C10H2Ag4O8 (P21/c): calculated and measured properties

Volume: calculated: r²SCAN+rVV10 11.36 Å³/atom | measured: 11.96 Å³/atom (296 K, diffraction)